Calculated properties

When TiRu3 intermetallic (Pm-3m, no. 221) is calculated with PET-OMAD-S (machine-learned potential), the cell volume per atom is 14 Å3/atom.
When In2Ga3P2As3 (Imm2, no. 44) (under biaxial strain of +1% in the (001) plane) is calculated with r2SCAN meta-GGA, the cell volume per atom is 24 Å3/atom.
When SnPb5Se6 (tin lead selenide) (P-31m, no. 162) is calculated with r2SCAN meta-GGA, the cell volume per atom is 30 Å3/atom.
When Tl3BiTe4 (thallium bismuth telluride) (I4/mmm, no. 139) is calculated with PBEsol+D3(BJ), the cell volume per atom is 30 Å3/atom.
When Ga2Al2AsP3 (P3m1, no. 156) is calculated with r2SCAN meta-GGA, the cell volume per atom is 21 Å3/atom.
When Hf2BSe (R3m) is calculated with optB88-vdW, the cell volume per atom is 17 Å3/atom.
We ran vdW-DF2 on Ag2CdGeSe3Te (Cm, no. 8) and found that its cell volume per atom is 32 Å3/atom.
We ran HSE06 hybrid DFT on cubic NaTaO3 and found that its cell volume per atom is 12 Å3/atom. Experimentally, NaTaO3 (Pm-3m) has a volume of 12.15 Å³/atom (diffraction).
We ran r2SCAN+D3(BJ) on AgZnPO4 (I-4) (+1.6% biaxial strain in the (001) plane) and found that its cell volume per atom is 14 Å3/atom. As measured, unstrained AgZnPO4 (P21/c) has a volume of 14.08 Å³/atom (296 K, diffraction).
We ran PET-OMat-S (machine-learned potential) on Mo3In intermetallic (Pm-3n, no. 223) and found that its cell volume per atom is 17 Å3/atom.
We ran MACE-MPA-0+D3(BJ) (machine-learned potential) on SrO2 (Immm) (+2% uniaxial strain along [100]) and found that its cell volume per atom is 15 Å3/atom. Measurements on unstrained SrO2 (I4/mmm) find a volume of 13.76 Å³/atom (diffraction).
We ran HISS on Mn2N (P63/mmc) (at 4 GPa) and found that its cell volume per atom is 8 Å3/atom.